Simulation summary

Ge2Si (space group Imma), +1.5% shear strain between [001] and [100] | PET-OMAD-S (machine-learned potential) | strain energy 0.855 meV/atom | shear stress 0.825 GPa
MoTe2 (space group P21/m), +1% biaxial strain in the (001) plane | PBE+D3(BJ) | volume per atom 24.5 Å3/atom; vs observed: unstrained MoTe2 (P63/mmc): volume 24.96 Å³/atom (diffraction)
Mn2PdCo (space group Pmmm, no. 47) | DFT-r2SCAN (remark: not the ground state; doubtful: it includes the strain energy of another functional's geometry) | ΔHf 0.17 eV atom⁻¹
BaTiO3 (space group Amm2), -2.4% biaxial strain in the (001) plane | DFT-PBE | strain energy 15.68 meV/atom | mean biaxial stress (tension positive) -8.098 GPa
GaAl4Sb5 (space group Imm2, no. 44) | PET-MAD-S 1.6+D3(BJ) (machine-learned potential) | ΔHf -0.22 eV atom⁻¹
Pt2Pd2GeSi (space group Cm), +2.4% uniaxial strain along [010] | DFT-r2SCAN (remark: doubtful) | strain energy 2.977 meV/atom
NbReSSe3 (space group P3m1, no. 156) | PET-MAD-S 1.6 (machine-learned potential) (remark: doubtful: it includes the strain energy of another functional's geometry) | ΔHf -0.59 eV atom⁻¹
h-magnesium oxide, -0.8% equibiaxial strain in (11-20) | rigid-ion Morse (force field) | volume per atom 11.2 Å3/atom; vs observed: unstrained MgO (Fm-3m): volume 9.35 Å³/atom (300 K, diffraction)
TiTaNb2N4 (space group P3m1, no. 156), +3% equibiaxial strain in (0001) | PET-MAD-S 1.6 (machine-learned potential) | volume per atom 10.9 Å3/atom
Al2AsSb (space group P3m1, no. 156) | PET-MAD-S 1.6 (machine-learned potential) | Hill shear modulus 32.31 GPa | Hill-averaged Young's modulus 81.88 GPa | elastic constant C11 102.8 GPa | elastic constant C12 40.12 GPa | elastic constant C13 28.71 GPa | elastic constant C33 127.4 GPa
W4VN5 (space group I4/m, no. 87), pressurized to 1.5 GPa | DFT-PBEsol | a-axis length 6.839 Å | c lattice constant 4.223 Å | mass density 14.40 g/cc | average nearest-neighbor distance ⟨dNN⟩ 2.098 Å | minimum distance from W to its nearest neighbors 2.132 Å | longest W–neighbour distance in the first coordination sphere 2.309 Å
CuBiO2 (space group P3m1, no. 156) | MACE-MPA-0 (machine-learned potential) | softest optical mode frequency at q = 0 (negative if unstable) -97.41 cm^-1
Hf3Ti3N4O6 (space group Cm), +1.2% biaxial strain in the (001) plane | DFT-PBEsol | effective mass of electrons 1.08 m₀
TiNbN2 (space group P4/mmm, no. 123), +0.8% equibiaxial strain in (110) | CHGNet 0.3.0 (machine-learned potential) | strain energy 1.051 meV/atom | mean biaxial stress (tension positive) 2.137 GPa
cubic perovskite AlBiO3, pressurized to 10 GPa | DFT-r2SCAN (remark: doubtful) | hole effective mass (harmonic mean over directions) 1.170 m₀
Ga3PAsSb (space group P3m1, no. 156), in the unit cell of In3PAsSb | DFT (LDA) (remark: doubtful) | elastic constant C44 26.77 GPa | Poisson's ratio νH in the Hill approximation 0.067 | longitudinal acoustic velocity (polycrystalline average) 3.572 km/s | shear sound speed (polycrystalline) 2.433 km/s | elastic Debye temperature θD 258.1 K